Simulation summary

Compound  Symmetry  System  Theory  Remark  Result  observed
Li2MgZrO4  I-4m2  -0.8% uniaxial strain along [001]  r²SCAN  -  total energy per atom referenced to zero strain 0.201 meV atom⁻¹; σ_uniaxial (tensile > 0) -0.818 GPa  -
GaS  -  2D sheet, in-plane strain: +4.5%, biaxial  LDA  -  average electron effective mass 0.18 m₀  -
tetragonal YCu2PS2  #139  -  MACE-MPA-0 (machine-learned potential)  -  formation energy per atom -0.52 eV/atom  -
Mg3Cu3S5Se  P3m1  -  PET-OMat-S (machine-learned potential)  -  bulk modulus B 62 GPa  -
monoclinic MgCd2ZnS4  #6  -  PET-OMat-S (machine-learned potential)  -  Voigt–Reuss–Hill shear modulus 20.47 GPa; modulus of elasticity (Hill average) 54.73 GPa; Hill-averaged Poisson ratio 0.337; vL (polycrystal) 4.647 km/s; polycrystalline transverse sound velocity 2.306 km/s; Debye temperature from elastic wave velocities 267.6 K  -
Cd5HgS6  P3m1  +3.38% shear strain between [0001] and [11-20]  r²SCAN  -  direction-averaged hole mass mh (harmonic mean) 0.371 m₀; total energy per atom referenced to zero strain 1.307 meV atom⁻¹; τ 0.480 GPa  -
berthierite (FeSb2S4)  -  -2.4% strain along [100], no Poisson relaxation  PET-OMat-S (machine-learned potential)  -  total energy per atom referenced to zero strain 2.407 meV atom⁻¹; σ_uniaxial (tensile > 0) -1.612 GPa  -
monoclinic PtAgCu2  #10  -  SevenNet-0 (machine-learned potential)  -  bulk modulus B 148 GPa  -
tetragonal Hf2N  #136  at a pressure of 4 GPa  PBEsol  -  atomic volume 14.7 Å³/atom  -
orthorhombic FePI  #31  +2% strain along [010], no Poisson relaxation  revPBE  -  lowest ω_opt(Γ) (< 0 if imaginary) 90.49 cm-1  -
PbGeSTe  R3m  -  PBEsol  -  single-crystal elastic constant C13 27.26 GPa; single-crystal elastic constant C33 54.34 GPa; single-crystal elastic constant C44 26.85 GPa; Hill-averaged Poisson ratio 0.253; vL (polycrystal) 3.331 km/s; polycrystalline transverse sound velocity 1.915 km/s  -
Al3P2As  Imm2  +1% uniaxial strain along [001]  PBEsol  -  lowest ω_opt(Γ) (< 0 if imaginary) 105.5 cm-1; ⟨ε∞⟩ 8.746  -
L12 ScPt3  -  -  PBEsol  without LO-TO splitting  highest optical phonon frequency at Γ 240 cm-1  -
cubic Ti  #229  -  MACE-MPA-0 (machine-learned potential)  -  atomic volume 17.0 Å³/atom  volume 17.68 Å³/atom (298 K, diffraction)
rhombohedral GaAlPAs  #160  (11-20) plane strained biaxially by -1%  PBEsol  without LO-TO splitting  highest optical phonon frequency at Γ 428 cm-1  -
W2MoSi6  C2/m  -4.5% biaxial strain in the (001) plane  PET-OMAD-S (machine-learned potential)  -  total energy per atom referenced to zero strain 89.69 meV atom⁻¹; mean in-plane stress (negative in compression) -25.75 GPa  -
hexagonal Ta2AsP  #187  [11-20] axis strained uniaxially by +1%  PBEsol  -  average transverse strain -0.264 %  -
orthorhombic RuAgCu  #44  at a pressure of 3 GPa  PBEsol  -  average DOS within approximately ±0.2 eV of the Fermi level 1.139 states/eV per atom; average band velocity magnitude at EF 3.365 10⁵ m/s  -
orthorhombic Si4CGe3  #38  [100] axis strained uniaxially by -1.5%  vdW-DF-cx  -  average DOS within approximately ±0.2 eV of the Fermi level 0.123 states/eV per atom  -
Ga3As3H2  -  2D sheet  HSE06@PBE  -  calculated energy gap 1.52 eV  -
WSeTe  -  2D sheet, in-plane strain: +4.5%, biaxial  PBE  doubtful  electron affinity χ 3.87 eV  -
trigonal HgGeNAs  #156  -  MS2  doubtful: it includes the strain energy of another functional's geometry  formation energy per atom 0.42 eV/atom  -
trigonal Ga2AlN3  #156  ordered P3m1 structure with 33% unlike-atom pairs  PBE0@PBE  -  calculated direct band gap 4.422 eV  Ga2AlN3 (alloy, P63mc): band gap 4.09 eV (film, photoluminescence peak)
rhombohedral CdMg4S3Se2  #160  -  PET-MAD-S 1.6 (machine-learned potential)  -  Voigt–Reuss–Hill shear modulus 18.76 GPa; modulus of elasticity (Hill average) 50.40 GPa; single-crystal elastic constant C11 80.70 GPa; single-crystal elastic constant C12 44.50 GPa; single-crystal elastic constant C13 36.04 GPa; single-crystal elastic constant C33 88.31 GPa  -